Calculated properties

We ran LDA on zinc chromite (ZnCr$_2$O$_4$) in I4$_1$/amd, #141 (ε$_{biax}$ = +2.25% in the (001) plane, all other strains zero) and found that its total magnetic moment per atom is 0.00 μB/atom. When InGa$_2$AlO$_6$ in Cm, #8 (uniaxially strained by -2% along [001]) is calculated with GGA-PBE, the electron band mass is 0.25 m_0. We ran LDA on ordered InAs$_{0.5}$P$_{0.5}$ in P$\bar{4}$m2, #115 and found that its formation enthalpy is 0.06 eV per atom. We ran PBE+D3(BJ) on zinc telluride (ZnTe) in P6$_4$22, #181 and found that its calculated minimum direct band gap is 0.541 eV. Experiment gives ZnTe (F-43m) a band gap of 2.28 eV (298 K). When PdNi5 in R32 (spins alternating (10-10) planes) is calculated with GGA-PBE, the highest spin magnetic moment among all atomic sites is 0.362 μ_B and the energy with respect to the ferromagnetically initialized state is 60.47 meV per Ni atom. When BiSbTe3 in Cm is calculated with PBE+rVV10L (remark: doubtful), the N(E) within ~0.2 eV of E$_F$ is 0.048 states/eV per atom. We ran r²SCAN on ordered Sn$_{0.5}$Ge$_{0.5}$ in Pmna, #53 and found that its maximum first-shell bond length around tin is 2.822 Å. When rock-salt VN in Fm-3m is calculated with PET-OMAD-S (machine-learned potential), the formation enthalpy is -1.20 eV per atom. Experimentally, it has a formation enthalpy of -217.1 kJ/mol (combustion calorimetry). We ran GGA-PBE on Li$_2$TaNbO$_6$ in R$\bar{3}$, #148 (uniaxially strained by +1.5% along [0001]) and found that its lattice parameter a is 5.186 Å, its unit-cell parameter c is 14.06 Å, its ρ is 5.836 g cm⁻³, its mean NN distance is 2.001 Å, its minimum first-shell distance around Li is 2.009 Å and its maximum first-shell bond length around lithium is 2.009 Å. We ran GGA-PBE on Ta2ZnSn in Pmmm (-0.8% biaxial strain in the (001) plane) and found that its V/N is 18.0 Å³/atom. We ran PET-MAD-S 1.6 (machine-learned potential) on NaZn$_3$Al in P6/mmm, #191 and found that its elastic stiffness coefficient c$_{44}$ is 10.14 GPa, its Poisson's ratio (Voigt–Reuss–Hill average) is 0.353, its polycrystalline P-wave velocity is 4.150 km s⁻¹, its polycrystalline transverse sound velocity is 1.977 km s⁻¹ and its θ$_D$^el is 256.1 K. When 10H-zinc(II) sulfide is calculated with GGA-PBEsol, the V/N is 19.2 Å³/atom. Experimentally, it has a volume of 19.76 Å³/atom (10-layer polytype, diffraction).